Computed values

crystal  symmetry  case  functional  result  measured
LiTl2TiCl6  P-3m1  (10-10) surface, 11.9 Å film  HSE06 hybrid DFT  net spin moment 0.10 Bohr magnetons per atom  -
In7GaP2As6  Pmm2  -  Hartree-Fock  theoretical largest E_g near the Fermi energy 6.177 eV; theoretical occupied-unoccupied gap 6.177 eV  -
hexagonal CaPtP(11-20) surface  #194  8.0 Å film  HSE06 hybrid DFT  electronic density of states near the Fermi level (within about 0.2 eV) 0.429 states/eV per atom  -
rhombohedral Ga₂S₂Te  #166  sheet, 1 layer  DFT-LDA  cleavage energy E_cl 0.23 J/m^2  -
La2Zn3InAl4  P-4m2  neutral Al-on-La antisite, 30-atom cell, from the pure elements  DFT (PBEsol)  formation energy 3.07 eV  -
cubic Ni₆In₂C(111) surface  #225  17.3 Å film  PET-OMat-S (machine-learned potential)  γ_surf 1.24 J/m^2  -
hexagonal Gd₂O₂S  #164  -  GAM  max. atomic spin moment m_s 6.746 μB  ordered moment 6.78 μB (powder, for Gd, 1.8 K, magnetisation plateau above 12 T)
orthorhombic Ti₅Ge(100) surface  #65  3.9 Å film  DFT (PBEsol)  γ_surf 1.81 J/m^2  -
monoclinic InAsS  #11  substitutional silicon on the arsenic site, 1 in 8  DFT (PBEsol)  lattice constant a 3.986 Å; length of lattice vector b 3.800 Å; c lattice constant 8.419 Å; average distance from the impurity site to the 3 nearest atoms 2.512 Å; relative change in mean atomic volume 0.055 %  -
TiWO5  Cm  (010) surface, 9.4 Å film  DFT (PBEsol)  γ_surf 0.79 J/m^2  -
low cristobalite (SiO₂)  -  -  HSE06 hybrid DFT  lattice constant a 5.068 Å; c lattice constant 7.084 Å; mass density 2.194 g/cm³; mean nearest-neighbor separation 1.609 Å; minimum interatomic distance 1.609 Å  a = 4.973, c = 6.926 Å (diffraction), density 2.26 g/cm³ (cristobalite, X-ray density, phase in fly ash sintered at 1200 C, X-ray diffraction)
rhombohedral SrPdF₆(11-20) surface  #166  10.9 Å film  optB88-vdW  ionization potential 8.59 eV  -